Si5C4Ge in I-4, -1% biaxial strain parallel to (001)
functional: PET-OMAD-S+D3(BJ) (machine-learned potential)
remark: without LO-TO splitting
highest phonon wavenumber at q = 0 (without LO–TO splitting): 801 cm^-1

α′-Ag3In in Pm-3m, +3% [001] uniaxial strain, lateral dimensions fixed
functional: DFT-PBE
remark: without LO-TO splitting
highest phonon wavenumber at q = 0 (without LO–TO splitting): 130 cm^-1

MgZn5O6 in R3
functional: rigid-ion Morse (force field)
remark: without LO-TO splitting
highest phonon wavenumber at q = 0 (without LO–TO splitting): 652 cm^-1

Ni3Pd in Fm-3m, under an applied pressure of 8 GPa
functional: MACE-MPA-0 (machine-learned potential)
remark: without LO-TO splitting
highest phonon wavenumber at q = 0 (without LO–TO splitting): 244 cm^-1

ZrTiSiN in R3m
functional: PET-OMat-S (machine-learned potential)
remark: without LO-TO splitting
highest phonon wavenumber at q = 0 (without LO–TO splitting): 524 cm^-1

Sb2SeTe2, freestanding sheet
functional: MACE-MPA-0 (machine-learned potential)
remark: without LO-TO splitting
highest phonon wavenumber at q = 0 (without LO–TO splitting): 188 cm^-1

Heusler TiRu2Al
functional: DFT (LDA)
remark: without LO-TO splitting
highest phonon wavenumber at q = 0 (without LO–TO splitting): 337 cm^-1

Fe2Pt3Co3 in P4mm
functional: SevenNet-l3i5 (machine-learned potential)
remark: without LO-TO splitting
highest phonon wavenumber at q = 0 (without LO–TO splitting): 256 cm^-1

Li2SbNbO6 in R-3
functional: DFT-PBEsol
remark: without LO-TO splitting
highest phonon wavenumber at q = 0 (without LO–TO splitting): 831 cm^-1

WS2, sheet, -1% biaxial strain in its plane
functional: DFT-PBEsol
remark: without LO-TO splitting
highest phonon wavenumber at q = 0 (without LO–TO splitting): 443 cm^-1

Mg2CdZnO4 in P3m1
functional: DFT-PBE
remark: without LO-TO splitting
highest phonon wavenumber at q = 0 (without LO–TO splitting): 595 cm^-1

HfTa2 in Fd-3m
functional: DFT-PBE
remark: without LO-TO splitting
highest phonon wavenumber at q = 0 (without LO–TO splitting): 227 cm^-1

Na2HfWO6 in C2
functional: PET-OMat-S (machine-learned potential)
remark: without LO-TO splitting
highest phonon wavenumber at q = 0 (without LO–TO splitting): 749 cm^-1

B1 scandium(III) nitride
functional: WC
remark: without LO-TO splitting
highest phonon wavenumber at q = 0 (without LO–TO splitting): 306 cm^-1
experiment: ScN (Fm-3m): highest zone-centre phonon 340.7 cm⁻¹ (film, spectroscopic ellipsometry)

2H-WSSe in P63mc
functional: GFN1-xTB (tight binding)
remark: without LO-TO splitting
highest phonon wavenumber at q = 0 (without LO–TO splitting): 419 cm^-1
experiment: WSSe (Janus 2H-type monolayer, P3m1): highest zone-centre phonon 420 cm⁻¹ (monolayer, 298 K, Raman)

Ba2TiPbO6 in P4/mmm
functional: MACE-MPA-0 (machine-learned potential)
remark: without LO-TO splitting
highest phonon wavenumber at q = 0 (without LO–TO splitting): 645 cm^-1

RuPt in P4/mmm, -1.6% biaxial strain in the (001) plane
functional: PET-OMAD-S (machine-learned potential)
remark: without LO-TO splitting
highest phonon wavenumber at q = 0 (without LO–TO splitting): 210 cm^-1

Sr2ZrSnO6 in I4/m, +1.6% uniaxial strain along [001]
functional: DFT-PBEsol
remark: without LO-TO splitting
highest phonon wavenumber at q = 0 (without LO–TO splitting): 765 cm^-1

SiGe in P-6m2, -1% biaxial strain in the (10-10) plane
functional: PET-OMat-S (machine-learned potential)
remark: without LO-TO splitting
highest phonon wavenumber at q = 0 (without LO–TO splitting): 459 cm^-1
experiment: Si0.5Ge0.5 (diamond-type random alloy, Fd-3m): highest zone-centre phonon 490 cm⁻¹ (film, 300 K, Raman scattering)

cubic indium mononitride, -3% biaxial strain parallel to (001)
functional: PBE+D3(BJ)
remark: without LO-TO splitting
highest phonon wavenumber at q = 0 (without LO–TO splitting): 486 cm^-1
experiment: InN (F-43m): highest zone-centre phonon 457 cm⁻¹ (film, Raman scattering)

bismuth vanadium tetraoxide in P2/m
functional: DFT-PBE
remark: without LO-TO splitting
highest phonon wavenumber at q = 0 (without LO–TO splitting): 677 cm^-1
experiment: BiVO4 (monoclinic scheelite (clinobisvanite), C2/c): highest zone-centre phonon 826 cm⁻¹ (powder, Raman spectroscopy)

K2PbBrF6 in Fm-3m
functional: PET-MAD-S 1.6 (machine-learned potential)
remark: without LO-TO splitting
highest phonon wavenumber at q = 0 (without LO–TO splitting): 487 cm^-1

wurtzite ZnO in P63mc, +2.4% uniaxial strain along [0001], other dimensions held
functional: CHGNet 0.3.0 (machine-learned potential)
remark: without LO-TO splitting
highest phonon wavenumber at q = 0 (without LO–TO splitting): 449 cm^-1
experiment: unstrained ZnO (P63mc): highest zone-centre phonon 551.7 cm⁻¹ (single crystal, 10 K, inelastic neutron scattering)

LaScO3 in P3m1
functional: DFT-PBEsol
remark: without LO-TO splitting
highest phonon wavenumber at q = 0 (without LO–TO splitting): 576 cm^-1

B1 lithium chloride
functional: DFT-PBE
remark: without LO-TO splitting
highest phonon wavenumber at q = 0 (without LO–TO splitting): 169 cm^-1
experiment: LiCl (Fm-3m): highest zone-centre phonon 201 cm⁻¹ (film, far-infrared transmission)

Mo2S3Se in P3m1, +2.4% shear strain between [11-20] and [0001]
functional: PET-OMAD-S+D3(BJ) (machine-learned potential)
remark: without LO-TO splitting
highest phonon wavenumber at q = 0 (without LO–TO splitting): 461 cm^-1

CaMg2Sb2 in P-3m1, on the lattice of CaMg2Bi2
functional: SevenNet-l3i5 (machine-learned potential)
remark: without LO-TO splitting
highest phonon wavenumber at q = 0 (without LO–TO splitting): 197 cm^-1

rock-salt ScSe in Fm-3m
functional: PET-MAD-S 1.6 (machine-learned potential)
remark: without LO-TO splitting
highest phonon wavenumber at q = 0 (without LO–TO splitting): 249 cm^-1

As5P3O12 in P1
functional: SevenNet-0+D3(BJ) (machine-learned potential)
remark: doubtful: it relaxed to a cell whose proportions differ from the given one's by over 8%; without LO-TO splitting
highest phonon wavenumber at q = 0 (without LO–TO splitting): 801 cm^-1

SiTi in Fm-3m, -1.5% biaxial strain in the (001) plane, other dimensions held
functional: PET-MAD-S 1.6 (machine-learned potential)
remark: without LO-TO splitting
highest phonon wavenumber at q = 0 (without LO–TO splitting): 450 cm^-1

MgGaAlSe4 in I-4, under an applied pressure of 4 GPa
functional: r²SCAN+D4
remark: without LO-TO splitting
highest phonon wavenumber at q = 0 (without LO–TO splitting): 400 cm^-1

WC-type NbN in P-6m2, -0.5% biaxial strain in the (0001) plane
functional: DFT-PBE
remark: without LO-TO splitting
highest phonon wavenumber at q = 0 (without LO–TO splitting): 526 cm^-1